Computed values

formula; symmetry; case; functional; remark; result; experimental value
gamma-TiCu; -; [100], [001] shear strain component = +1.5%; SCAN; -; "density of states within about 0.2 eV of the Fermi energy 0.577 states/eV per atom; average vF 3.872 10⁵ m/s"; -
tetragonal Zn2PS4; I-42m; -; PBEsol; -; density of states within about 0.2 eV of the Fermi energy 0.428 states/eV per atom; -
trigonal CuAu2PdIn; P3m1; -; r²SCAN; doubtful: this method may have relaxed the cell to another structure than the given one; "density of states within about 0.2 eV of the Fermi energy 0.381 states/eV per atom; C11 142.2 GPa; C12 124.3 GPa; C13 92.33 GPa; C33 170.1 GPa; C44 6.79 GPa"; -
HfIrAuSn; I-4m2; on the lattice of HfIrRhSn; PBEsol; -; "density of states within about 0.2 eV of the Fermi energy 0.340 states/eV per atom; average vF 3.290 10⁵ m/s"; -
Cu3Au-type Ni3In; -; -; PBEsol; -; "density of states within about 0.2 eV of the Fermi energy 1.035 states/eV per atom; average vF 2.305 10⁵ m/s; spin polarization around the Fermi energy -46.23 %; largest atomic spin magnetic moment 0.247 Bohr magnetons"; -
tetragonal InSc2Hf; P4/mmm; -; r²SCAN; -; "density of states within about 0.2 eV of the Fermi energy 0.875 states/eV per atom; average vF 3.488 10⁵ m/s; direction-averaged Drude plasma frequency 3.844 eV; free-carrier plasma energy in the ab plane 4.307 eV; c-axis unscreened plasma energy 2.688 eV; ρ0λ averaged over transport directions 13.13 10⁻¹⁶ Ω m²"; -
tetragonal LaAuGa6; P4/mmm; (100)-plane biaxial strain: -2%; r²SCAN-L; -; "density of states within about 0.2 eV of the Fermi energy 0.260 states/eV per atom; ⟨σ∥⟩ (tension positive) -3.009 GPa"; -
monoclinic Ga2Al; C2/m; -; MS0; -; "density of states within about 0.2 eV of the Fermi energy 0.374 states/eV per atom; average vF 12.84 10⁵ m/s"; -
cubic TiIrAgCu; F-43m; -; r²SCAN; -; "density of states within about 0.2 eV of the Fermi energy 0.619 states/eV per atom; average vF 4.222 10⁵ m/s"; -
trigonal ordered Ga0.5Al1.5NSb; P3m1; -; LDA; -; density of states within about 0.2 eV of the Fermi energy 0.232 states/eV per atom; -
VO; R-3m; -; r²SCAN; -; "density of states within about 0.2 eV of the Fermi energy 0.676 states/eV per atom; average vF 4.711 10⁵ m/s"; -
hexagonal Ni4ZnAs3; P-6m2; -; PBEsol; -; "density of states within about 0.2 eV of the Fermi energy 0.597 states/eV per atom; VRH shear modulus G 47.56 GPa; isotropic Young's modulus in the Voigt–Reuss–Hill (VRH) scheme 129.1 GPa; C11 195.0 GPa; C12 139.7 GPa; C13 116.4 GPa"; -
ZrNi6Al; P4/mmm; at 4 GPa; AM05; -; density of states within about 0.2 eV of the Fermi energy 0.729 states/eV per atom; -
tetragonal TiMoCu6; P4/mmm; -; LDA; -; density of states within about 0.2 eV of the Fermi energy 0.555 states/eV per atom; -
orthorhombic MoRu; Pmmn; -; r²SCAN; -; "density of states within about 0.2 eV of the Fermi energy 0.840 states/eV per atom; average vF 4.421 10⁵ m/s"; -
orthorhombic SrZn; Cmcm; -; r²SCAN+D3(BJ); -; "density of states within about 0.2 eV of the Fermi energy 0.880 states/eV per atom; average vF 3.938 10⁵ m/s"; -
body-centered tetragonal indium; -; (100)-plane biaxial strain: -1.5%; rev-vdW-DF2; -; "density of states within about 0.2 eV of the Fermi energy 0.425 states/eV per atom; average vF 15.30 10⁵ m/s; direction-averaged Drude plasma frequency 10.15 eV; ρ0λ averaged over transport directions 7.602 10⁻¹⁶ Ω m²; ⟨σ∥⟩ (tension positive) -0.940 GPa"; unstrained In (I4/mmm): plasma energy = 10.9 eV (unrestricted Drude plus two-Lorentz fit)
tetragonal AuCu2SbS4; I-42m; -2% [001] uniaxial strain; PBEsol+D3(BJ); -; density of states within about 0.2 eV of the Fermi energy 0.141 states/eV per atom; -
hexagonal ScAgGa; P-6m2; -0.75% [1-100] uniaxial strain; rSCAN; -; "density of states within about 0.2 eV of the Fermi energy 0.673 states/eV per atom; average vF 4.418 10⁵ m/s; energy relative to the unstrained structure 0.556 meV atom⁻¹; uniaxial stress σ (positive in tension) -1.151 GPa"; -
tetragonal Ta4AlW5; P4/mmm; -; AM05; -; density of states within about 0.2 eV of the Fermi energy 0.735 states/eV per atom; -
orthorhombic Mo2Al; Cmcm; -; r²SCAN; -; "density of states within about 0.2 eV of the Fermi energy 0.526 states/eV per atom; direction-averaged Drude plasma frequency 5.282 eV; ρ0λ averaged over transport directions 10.97 10⁻¹⁶ Ω m²"; -
Ba2Li2CoO2Se2; I4/mmm; -; mBEEF; -; "density of states within about 0.2 eV of the Fermi energy 0.240 states/eV per atom; spin polarization around the Fermi energy -75.77 %; largest atomic spin magnetic moment 2.101 Bohr magnetons"; -
cubic MgAl; Pm-3m; -; HSE06; -; "density of states within about 0.2 eV of the Fermi energy 0.320 states/eV per atom; average vF 14.67 10⁵ m/s"; -
trigonal TiWS2Te2; P3m1; -; r²SCAN; -; density of states within about 0.2 eV of the Fermi energy 0.276 states/eV per atom; -